At the PBE0 level, a neutral As vacancy (site 2 of 2) in Al5P3As2 in Cm (30-atom cell) shows a calculated largest spacing between adjacent energy levels near the Fermi level of 0.742 eV, a calculated highest occupied to lowest unoccupied eigenvalue gap of 0.000 eV and a maximum spin magnetic moment on a single atom of 0.088 μB.

According to HSE03, monoclinic LiPSe2 in No. 9 (under +2.4% of biaxial strain in the (100) plane (on the ordered crystal's own axes)) has a calculated largest spacing between adjacent energy levels near the Fermi level of 1.619 eV and a calculated highest occupied to lowest unoccupied eigenvalue gap of 1.619 eV.

According to PBE0@PBE, a neutral O vacancy defect in zinc-blende ZnO (32-atom cell) has a calculated largest spacing between adjacent energy levels near the Fermi level of 3.329 eV and a calculated highest occupied to lowest unoccupied eigenvalue gap of 3.329 eV. When undoped ZnO (zinc blende, F-43m) is measured, the band gap is 3.27 eV.

According to HSEsol, substitutional Cl on the Se site in trigonal ordered AlSe0.25S0.75 in No. 156 (1 in 4) (remark: doubtful) has a calculated largest spacing between adjacent energy levels near the Fermi level of 1.215 eV, a total spin moment per cell of 0.500 μB and a maximum spin magnetic moment on a single atom of 0.010 μB.

According to r²SCAN, rhombohedral ordered NaLiTe0.5Se0.5 in No. 160 has a calculated largest spacing between adjacent energy levels near the Fermi level of 2.737 eV and a calculated highest occupied to lowest unoccupied eigenvalue gap of 2.737 eV.

According to HSE, In6SbAs2P3 in P31m has a calculated largest spacing between adjacent energy levels near the Fermi level of 0.599 eV and a calculated highest occupied to lowest unoccupied eigenvalue gap of 0.599 eV.

At the HSE06@PBE level, rock-salt RbH in Fm-3m shows a calculated largest spacing between adjacent energy levels near the Fermi level of 3.874 eV and a calculated highest occupied to lowest unoccupied eigenvalue gap of 3.874 eV. Experimentally, RbH (Fm-3m) has an optical gap of 4.91 eV (at an unstated temperature, by optical transmission).

At the r2SCAN0 level, substitutional Ag on the Mn site in monoclinic MnCs2Te2 in No. 15 (1 in 6) shows a calculated largest spacing between adjacent energy levels near the Fermi level of 2.500 eV, a calculated highest occupied to lowest unoccupied eigenvalue gap of 1.160 eV, a total spin moment per cell of 4 μB and a maximum spin magnetic moment on a single atom of 4.503 μB.

At the PBE+D3(BJ) level, monoclinic ordered W0.5Mo0.5S1.25Se0.75 in No. 6 shows a calculated largest spacing between adjacent energy levels near the Fermi level of 0.760 eV and a calculated highest occupied to lowest unoccupied eigenvalue gap of 0.760 eV.

According to r²SCAN, a neutral Ge vacancy defect in monoclinic ordered Ge0.5Si0.5O2 in No. 14 (36-atom cell) has a calculated largest spacing between adjacent energy levels near the Fermi level of 3.125 eV and a calculated highest occupied to lowest unoccupied eigenvalue gap of 0.000 eV.

According to HSE06@PBE, rhombohedral Sb2SeTe2 in No. 160 has a calculated largest spacing between adjacent energy levels near the Fermi level of 0.236 eV and a calculated highest occupied to lowest unoccupied eigenvalue gap of 0.236 eV. As measured, Sb2SeTe2 (R-3m) has a band gap of 0.34 eV (296 K, optical transmission).

At the TPSS level, MgZnF4 in Cmmm (under -2% of biaxial strain in the (001) plane ({001} on the underlying tetragonal axes)) shows a calculated largest spacing between adjacent energy levels near the Fermi level of 5.028 eV and a calculated highest occupied to lowest unoccupied eigenvalue gap of 5.028 eV.

At the HSEsol level, Ag substituting for Mg in MgGeN2 in R-3m (1 in 7) shows a calculated largest spacing between adjacent energy levels near the Fermi level of 2.370 eV and a calculated highest occupied to lowest unoccupied eigenvalue gap of 0.000 eV. When MgGeN2 (Pna21) is measured, the band gap is 4.28 eV (film, optical transmittance).

At the HSE06@PBE level, a neutral I vacancy in LaOI in P4/nmm (24-atom cell) shows a calculated largest spacing between adjacent energy levels near the Fermi level of 3.013 eV, a calculated highest occupied to lowest unoccupied eigenvalue gap of 0.516 eV, a total spin moment per cell of 1 μB and a maximum spin magnetic moment on a single atom of 0.036 μB. When undoped LaOI (P4/nmm) is measured, the band gap is 4.82 eV (powder, diffuse reflectance).

According to HSE, trigonal InLiTe2 in No. 156 has a calculated largest spacing between adjacent energy levels near the Fermi level of 0.729 eV and a calculated highest occupied to lowest unoccupied eigenvalue gap of 0.729 eV. Experimentally, InLiTe2 (chalcopyrite, I-42d) has a band gap of 1.46 eV.

According to GGA-PBE, HfTiZr2O8 in I-42m (remark: doubtful: it relaxed to a cell whose proportions differ from the given one's by over 8%) has a calculated largest spacing between adjacent energy levels near the Fermi level of 3.377 eV and a calculated highest occupied to lowest unoccupied eigenvalue gap of 3.377 eV.

According to HSE, Al3PAs2 in P3m1 has a calculated largest spacing between adjacent energy levels near the Fermi level of 2.076 eV and a calculated highest occupied to lowest unoccupied eigenvalue gap of 2.076 eV.

According to PBE0, a neutral O vacancy defect in cubic Cr2ZnO4 in No. 227 (28-atom cell) (remark: not the ground state) has a calculated largest spacing between adjacent energy levels near the Fermi level of 3.930 eV, a calculated highest occupied to lowest unoccupied eigenvalue gap of 3.930 eV, a total spin moment per cell of 24 μB and a maximum spin magnetic moment on a single atom of 2.950 μB.

According to rev-vdW-DF2, monoclinic SnSSe in No. 8 has a calculated largest spacing between adjacent energy levels near the Fermi level of 0.689 eV and a calculated highest occupied to lowest unoccupied eigenvalue gap of 0.689 eV. Measurements on SnSSe (alloy, P-3m1) find a band gap of 1.59 eV (nanostructure, diffuse reflectance).

At the HSE level, a neutral Ge vacancy defect (site 3 of 3) in a sheet of GeP (36-atom cell) (remark: doubtful) shows a calculated largest spacing between adjacent energy levels near the Fermi level of 0.617 eV.

At the WC level, In substituting for Zn in MgZnTe2 in P3m1 (under -0.8% of biaxial strain in the (0001) plane, 25% In) shows a calculated largest spacing between adjacent energy levels near the Fermi level of 0.773 eV and a calculated highest occupied to lowest unoccupied eigenvalue gap of 0.000 eV.

At the HSE03 level, Mg2STe in Cm shows a calculated largest spacing between adjacent energy levels near the Fermi level of 2.528 eV and a calculated highest occupied to lowest unoccupied eigenvalue gap of 2.528 eV.

At the HSE06@PBE level, a neutral native S interstitial in rhombohedral ordered Mg0.75Cd0.25S in No. 160 (under -1.5% of biaxial strain in the (111) plane, 32-atom cell) shows a calculated largest spacing between adjacent energy levels near the Fermi level of 3.251 eV and a calculated highest occupied to lowest unoccupied eigenvalue gap of 3.251 eV.

At the HSE06@PBE level, a neutral Ga-on-Al antisite (site 1 of 3) in GaAl3N4 in P3m1 (under +3% of biaxial strain in the (0001) plane, 32-atom cell) shows a calculated largest spacing between adjacent energy levels near the Fermi level of 4.183 eV and a calculated highest occupied to lowest unoccupied eigenvalue gap of 4.183 eV. As measured, Al0.75Ga0.25N (alloy, wurtzite, P63mc) has a band gap of 5.25 eV (film, 300 K, deep-UV photoluminescence).

At the HSE level, 3C-SiC in No. 216 shows a calculated largest spacing between adjacent energy levels near the Fermi level of 2.255 eV and a calculated highest occupied to lowest unoccupied eigenvalue gap of 2.255 eV. Measurements on it find a band gap of 2.2 eV (3C, bulk).

According to PBEsol0, substitutional Ti on the Al site (next to 1 As and 3 P) in triclinic ordered Ga0.25Al0.75P0.5As0.5 in No. 1 (1 in 12) (remark: doubtful) has a calculated largest spacing between adjacent energy levels near the Fermi level of 2.362 eV.

At the PBE0 level, a neutral Se vacancy defect (site 1 of 4) in trigonal ordered W0.5Mo0.5SSe in No. 156 (36-atom cell) shows a calculated largest spacing between adjacent energy levels near the Fermi level of 1.425 eV and a calculated highest occupied to lowest unoccupied eigenvalue gap of 1.425 eV. As measured, W0.5Mo0.5SSe (alloy, P63/mmc) has an optical gap of 1.74 eV (nanostructure, UV-Vis absorbance).

According to GGA-PBE, a neutral Al-on-P antisite (site 2 of 2) in Al5P2As3 in R3m (70-atom cell) has a calculated largest spacing between adjacent energy levels near the Fermi level of 0.529 eV and a calculated highest occupied to lowest unoccupied eigenvalue gap of 0.000 eV.

At the HSEsol level, trigonal ordered Cd0.5Hg0.5Se in No. 156 shows a calculated largest spacing between adjacent energy levels near the Fermi level of 0.471 eV and a calculated highest occupied to lowest unoccupied eigenvalue gap of 0.471 eV.

At the HSE level, substitutional N on the O site (5-fold site) in monoclinic ordered Rb0.5Na0.5HO in No. 6 (under +1% of biaxial strain in the (001) plane (on the ordered crystal's own axes), 1 in 12) (remark: doubtful) shows a calculated largest spacing between adjacent energy levels near the Fermi level of 2.912 eV.

At the revPBE+D3(BJ) level, substitutional Ag on the Hg site (site 3 of 3) in orthorhombic ordered Mg0.2Cd0.2Hg0.6S in No. 44 (16.7% Ag) shows a calculated largest spacing between adjacent energy levels near the Fermi level of 0.526 eV and a calculated highest occupied to lowest unoccupied eigenvalue gap of 0.000 eV.

At the HSE06@PBE level, zinc-blende SiGe in F-43m shows a calculated largest spacing between adjacent energy levels near the Fermi level of 1.100 eV and a calculated highest occupied to lowest unoccupied eigenvalue gap of 1.100 eV. Experiment gives Si0.5Ge0.5 (alloy, amorphous) an optical gap of 1.45 eV (film, hydrogenated a-Si,Ge:H, about 50 at.% Ge, glow discharge, Tauc plot).